Task: estimate the r²SCAN+rVV10 result for the (010) surface of VWSi4 in Cmmm (15.6 Å film).
Answer: electron work function 4.49 eV

Q: What does DFT (r2SCAN) give for the (11-20) surface plane of AlBaSi in P-6m2 (thickness t = 4.3 Å)?
A: The mean nearest-neighbour distance is 2.739 Å, the film thickness t from the outermost nuclear positions is 2.515 Å and the shortest interatomic distance is 2.367 Å.

Task: estimate the DFT (LDA) result for a Se atom occupying an As lattice site (SeAs) (site 1 of 2) in Ga3NAs2 in P3m1 (substituted fraction x = 1/8).
Answer: lattice parameter along the a axis 3.724 Å, lattice parameter c 9.194 Å, avg. dopant–NN distance (4 neighbors) 2.463 Å and change in average atomic volume 0.798 %

Q: What does PET-OMAD-S (machine-learned potential) give for the (100) surface plane of Mo3B2 in P4/mbm (thickness t = 6.0 Å)?
A: The γ_surf is 3.39 J m⁻².

Q: What does rVV10 give for an ultrathin sheet of boron monophosphide in P63/mmc (layer count 3)?
A: The hole effective mass (harmonic mean over directions) is 0.182 m₀.

Q: What does DFT-PBE give for FeCo2Si in Fm-3m?
A: The maximum site-projected spin moment is 2.730 μ_B.
In the lab, FeCo2Si (Fm-3m) shows an ordered moment of 2.6 μB (L2_1 full Heusler, for Fe, 300 K, XMCD at L2).

Q: What does HSE06@PBE give for the (100) surface plane of Ge4Si in C2/m (hydrogen-terminated film, 11.4 Å thick)?
A: The CBM depth below vacuum is 3.27 eV.

Task: estimate the PET-OMat-S (machine-learned potential) result for the (11-20) surface plane of lithium gallium ditelluride in R3m (thickness t = 8.7 Å).
Answer: γ_surf 0.15 J m⁻²

Q: What does DFT-PBE give for the (111) surface plane of fluorite-type Ga2Au (thickness t = 3.6 Å)?
A: The mean nearest-neighbour distance is 2.609 Å, the film thickness t from the outermost nuclear positions is 1.238 Å and the shortest interatomic distance is 2.609 Å.

Task: estimate the DFT (r2SCAN) result for a (111) film of Mo (about 10 Å thick, with W for the outermost Mo).
Answer: electron work function 4.22 eV

Q: What does vdW-DF2 give for the (11-20) surface plane of GaInSbAs in R3m (thickness t = 4.3 Å)?
A: The computed E_g is 1.17 eV.

Q: What does PET-OMAD-S (machine-learned potential) give for the (11-20) surface plane of ZnCdS2 in P3m1 (thickness t = 7.9 Å)?
A: The γ_surf is 0.35 J m⁻².

Task: estimate the DFT-PBE result for the (100) surface plane of hafnium titanate in Pmn21 (thickness t = 3.9 Å).
Answer: ionization potential 7.65 eV

Task: estimate the WC result for a neutral C-on-Si antisite in Ge2SiC in P-4m2 (32-atom cell).
Answer: N(E) within ~0.4 eV of E_F 0.065 states/eV per atom

Q: What does DFT-PBEsol give for HfWVIrO8 in Pmmm?
A: The average bond length from Ir to its 6 closest atoms is 2.024 Å.

Q: What does TPSS give for Al2SeS in Pmn21?
A: The computed max. energy gap near E_F is 1.961 eV and the computed HOMO-LUMO gap is 1.961 eV.

Task: estimate the DFT-PBEsol result for the (0001) surface plane of rhombohedral diindium trioxide (thickness t = 7.4 Å) (remark: doubtful: it includes the strain energy of another functional's geometry).
Answer: γ_surf 1.02 J m⁻²

Task: estimate the EAM (force field) result for metallic silver in Fm-3m.
Answer: compression modulus 104 GPa
As measured, it has a bulk modulus of 103.6 GPa (fcc, 298 K).

Task: estimate the DFT (r2SCAN) result for a N atom occupying an O lattice site (NO) (site 3 of 4) in SnSiO4 in Pc (x_N = 12.5%).
Answer: lattice parameter along the a axis 5.339 Å, cell length b 5.467 Å, lattice parameter c 9.026 Å, average distance from the dopant site to its nearest neighbor 1.743 Å and change in average atomic volume 1.944 %

Task: estimate the vdW-DF-cx result for Ba2ScSbO6 in P4/mmm.
Answer: computed HOMO-LUMO gap 0.189 eV

Task: estimate the r²SCAN+rVV10 result for VTaC2 in P-6.
Answer: N(E) within ~0.4 eV of E_F 0.444 states/eV per atom

Q: What does DFT-PBEsol give for the (001) surface plane of MoW2Si6 in C222 (thickness t = 13.2 Å)?
A: The electron work function is 4.34 eV.

Q: What does PET-OMAD-S (machine-learned potential) give for Ti3NbN4 in Cmmm?
A: The compression modulus is 267 GPa.

Task: estimate the HSE03 result for an ultrathin sheet of WNbTaSe4S2.
Answer: computed max. energy gap near E_F 1.595 eV and computed HOMO-LUMO gap 0.554 eV

Task: estimate the DFT-PBE result for the (100) surface plane of Fe2BaS4 in I4/m (thickness t = 10.9 Å) (remark: doubtful: it includes the strain energy of another functional's geometry).
Answer: γ_surf 0.16 J m⁻²

Task: estimate the PET-OMAD-S (machine-learned potential) result for a neutral native Sn interstitial (Sn_{i}) in SnGe4SeTe4 in Cm (30-atom supercell, elemental reference states) (remark: doubtful: it includes the strain energy of another functional's geometry).
Answer: defect formation energy 1.50 eV

Task: estimate the PBE+D3(BJ) result for an ultrathin sheet of Bi2SeS2 in Pm (1 ML).
Answer: hole effective mass (harmonic mean over directions) 0.694 m₀

Task: estimate the DFT-PBE result for the (110) surface plane of niobium(III) nitride in I41md (thickness t = 13.4 Å).
Answer: γ_surf 2.70 J m⁻²

Task: estimate the DFT-PBE result for NiMn2Pt2CoFe2 in C2/m.
Answer: V/N 13.2 A^3/atom

Task: estimate the DFT-PBEsol result for alpha-moly disilicide.
Answer: E_f -0.60 eV per atom
When MoSi2 (I4/mmm) is measured, the formation enthalpy is -132 kJ/mol (298 K, Knudsen effusion).

Q: What does DFT (r2SCAN) give for Ge substituting for Al (site 2 of 2) in LaAlO3 in Cmcm (1 in 6)?
A: The lattice parameter along the a axis is 12.32 Å, the cell length b is 7.038 Å, the lattice parameter c is 10.28 Å, the avg. dopant–NN distance (4 neighbors) is 1.883 Å and the change in average atomic volume is 0.561 %.

Task: estimate the revPBE result for In4La3Ge in I4/mcm.
Answer: N(E) within ~0.4 eV of E_F 0.632 states/eV per atom